DFT results

compound  space group  case  theory  remark  volume [Å³ per atom]  experimental value
BaS2  Cmce, orthorhombic  -  PBE+D3(BJ)  -  29.5  BaS2 (C2/c): volume = 29.04 Å³/atom (diffraction)
Ag2MnO2F  P-3m1  -  PBE+U  -  12.9  -
Ru4RhCo3  Pmm2, orthorhombic  -1% equibiaxial strain in (001)  SevenNet-l3i5 (machine-learned potential)  -  12.9  -
pyrochlore In2Ge2O7  -  at 6 GPa  r2SCAN+D3(BJ)  -  10.2  In2Ge2O7 (C2/m) at ambient pressure: volume = 12.54 Å³/atom (diffraction)
ordered CdSe0.2Te0.8  R3m, rhombohedral  -0.8% equibiaxial strain in (0001)  PBEsol  -  32.7  -
Y4GaSb  R-3m  -  LDA  -  27.5  -
BaSrCd4Si4  Cm, monoclinic  +1% equibiaxial strain in (001)  PBEsol  -  23.0  -
In4GaPAs4  I4mm, tetragonal  +0.75% equibiaxial strain in (001)  PET-OMat-S (machine-learned potential)  -  22.9  -
CoMgCr4O8  F-43m, cubic  -  PET-OMat-S (machine-learned potential)  not the ground state  10.9  -
NbSiC2  P6_3mc, hexagonal  -  r2SCAN  -  12.3  -
SrAl2ZrO6  R32  -  PET-OMAD-S (machine-learned potential)  -  10.2  -
In3Ga2AlSb6  C222, orthorhombic  -  PBEsol  -  31.6  -